DFT results

DFT-PBEsol run on TaMo2 in I4/mmm finished: electrical resistivity at 300 K = 3.9 uOhm cm
HSE06@PBE run on AlNbO4 in C2/c finished: calculated band gap = 4.74 eV
rev-vdW-DF2 run on TiGeSb in P4/nmm finished: D(E) averaged from about 0.2 eV below to about 0.2 eV above EF = 0.465 states/eV per atom
DFT-PBEsol run on AlHfC2 in P-6m2 finished: D(E) averaged from about 0.2 eV below to about 0.2 eV above EF = 0.613 states/eV per atom, ⟨vF⟩ = 4.134 10⁵ m/s, shear modulus (VRH average) = 62.63 GPa, Young's modulus (Voigt–Reuss–Hill average) = 167.1 GPa, direction-averaged ωp = 5.107 eV, basal-plane Drude plasma energy ħω_p = 3.206 eV
DFT (LDA) run on Li2CN2 in I4/mmm, biaxial ε∥ = -1.5%, (001) plane finished: hole effective mass (harmonic mean over directions) = 1.030 m0, strain energy per atom = 1.463 meV/atom, mean biaxial stress (tension positive) = -1.173 GPa
DFT-PBEsol run on Ca2PdO3 in Immm finished: atomic volume = 12.9 Å3/atom
DFT-PBEsol run on cassiterite (SnO2), biaxial ε∥ = +1.5%, (001) plane finished: atomic volume = 12.4 Å3/atom; vs experiment: unstrained SnO2 (P42/mnm): volume = 11.91 Å³/atom (diffraction)
WC run on MgZn2O3 in I-4m2 finished: E_form = -1.93 eV per atom
PBE+D3(BJ) run on C in Fd-3m finished: atomic volume = 5.7 Å3/atom; vs experiment: volume = 5.67 Å³/atom (313 K, diffraction)
PET-MAD-S 1.6+D3(BJ) (machine-learned potential) run on Mg3Sb2 in P-3m1, -1% uniaxial strain along [11-20] finished: frequency of the lowest Γ-point optical mode (negative values denote imaginary frequencies) = 79.98 cm^-1
GFN1-xTB (tight binding) run on 6H-SiC in P6_3mc, -0.8% axial strain in the [0001] direction finished: atomic volume = 11.2 Å3/atom; vs experiment: unstrained SiC (6-layer polytype, P63mc): volume = 10.36 Å³/atom (diffraction)
DFT-PBE run on delta′-LiAl3 in Pm-3m finished: atomic volume = 16.4 Å3/atom
HSE06@PBE run on Cs2AgBiBr6 double perovskite, P = 3 GPa finished: calculated band gap = 1.96 eV; vs experiment: Cs2AgBiBr6 (cubic double perovskite (elpasolite), Fm-3m) at ambient pressure: band gap = 2.1 eV (powder, diffuse reflectance UV-vis)
DFT-PBEsol run on BP in P6_3/mmc finished: frequency of the lowest Γ-point optical mode (negative values denote imaginary frequencies) = -370.0 cm^-1
DFT-PBEsol run on WTaSi in Ima2 finished: electrical resistivity at 300 K = 49.0 uOhm cm
PET-OMAD-S (machine-learned potential) run on CaAl2Si2-type BaCd2As2 in P-3m1 finished: shear modulus (VRH average) = 26.00 GPa, Young's modulus (Voigt–Reuss–Hill average) = 65.85 GPa, elastic stiffness coefficient c11 = 88.88 GPa, elastic stiffness coefficient c12 = 28.24 GPa, elastic stiffness coefficient c13 = 28.63 GPa, elastic stiffness coefficient c33 = 75.32 GPa
GFN1-xTB (tight binding) run on AgI in F-43m finished: shear modulus (VRH average) = 9.37 GPa, Young's modulus (Voigt–Reuss–Hill average) = 26.16 GPa, elastic stiffness coefficient c11 = 49.87 GPa, elastic stiffness coefficient c12 = 37.87 GPa, elastic stiffness coefficient c44 = 12.63 GPa, Poisson's ratio (Hill) = 0.396; vs experiment: AgI (β, P63mc): shear modulus = 4.4 GPa, Young's modulus = 12 GPa, Poisson's ratio = 0.4
DFT (r2SCAN) run on ferroelectric NaNO2, biaxial ε∥ = +0.5%, (010) plane finished: atomic volume = 12.9 Å3/atom; vs experiment: unstrained NaNO2 (Imm2): volume = 13.00 Å³/atom (30 K, diffraction)
DFT-PBE run on LiCu3 in Pm-3m finished: D(E) averaged from about 0.4 eV below to about 0.4 eV above EF = 0.279 states/eV per atom
WC run on Cu3Au-type Ag3Au, same cell size and shape as Ag3In finished: ⟨vF⟩ = 10.23 10⁵ m/s
DFT (r2SCAN) run on LiAg in P4/nmm, 4 + 4 superlattice finished: D(E) averaged from about 0.4 eV below to about 0.4 eV above EF = 0.328 states/eV per atom
MACE-MPA-0 (machine-learned potential) run on TaWGe4 in P4/mmm finished: compression modulus = 168 GPa
DFT-PBE run on C15 LaRu2 in Fd-3m finished: atomic volume = 19.1 Å3/atom; vs experiment: volume = 19.05 Å³/atom (diffraction)
DFT-PBEsol run on AuInSb in P4/nmm finished: shear modulus (VRH average) = 11.66 GPa, Young's modulus (Voigt–Reuss–Hill average) = 33.35 GPa, elastic stiffness coefficient c11 = 95.01 GPa, elastic stiffness coefficient c12 = 78.05 GPa, elastic stiffness coefficient c13 = 66.23 GPa, elastic stiffness coefficient c33 = 101.0 GPa
DFT-PBEsol run on Ga2AlP2As in I-4m2 finished: frequency of the lowest Γ-point optical mode (negative values denote imaginary frequencies) = 80.62 cm^-1, mean κ_lat (T = 300 K) = 27.71 W/m-K, in-plane (⊥ c) lattice thermal conductivity at 300 K = 31.03 W/m-K, mean phonon thermal conductivity κph at 300 K, excluding phonon-isotope scattering = 28.16 W/m-K, average ε∞ = 10.73, n∞ (orientational average) = 3.276
DFT (LDA) run on ScAlN2 in P3m1, +2.4% biaxial (0001) strain at constant perpendicular cell length finished: strain energy per atom = 16.78 meV/atom, mean biaxial stress (tension positive) = 9.245 GPa
DFT-PBEsol run on Sn3WO8 in Immm finished: crystallographic density Dx = 7.508 g/cm³, mean nearest-neighbor separation = 2.017 angstrom, lattice parameter a = 6.532 angstrom, b-axis lattice constant = 6.721 angstrom, c-axis lattice parameter = 6.730 angstrom, average distance between Sn and its 6 nearest neighbours = 2.111 angstrom
DFT-PBEsol run on AlBNSb in R3m finished: ΘD (elastic) = 465.8 K
DFT-PBE run on zinc blende ZnSe in F-43m, biaxial ε∥ = -1%, (001) plane finished: strain energy per atom = 1.102 meV/atom, mean biaxial stress (tension positive) = -0.753 GPa
PET-OMAD-S (machine-learned potential) run on LiRhIn2 in Fm-3m (remark: without LO-TO splitting) finished: highest phonon wavenumber at q = 0 (without LO–TO splitting) = 335 cm^-1
DFT-PBEsol run on YB6 in Pm-3m, P = 5 GPa finished: atomic volume = 9.4 Å3/atom
hybrid DFT (HSE06) run on fluorite CaF2, biaxial ε∥ = -0.5%, (001) plane finished: calculated band gap = 9.51 eV; vs experiment: unstrained CaF2 (fluorite, Fm-3m): band gap = 12.11 eV (298 K)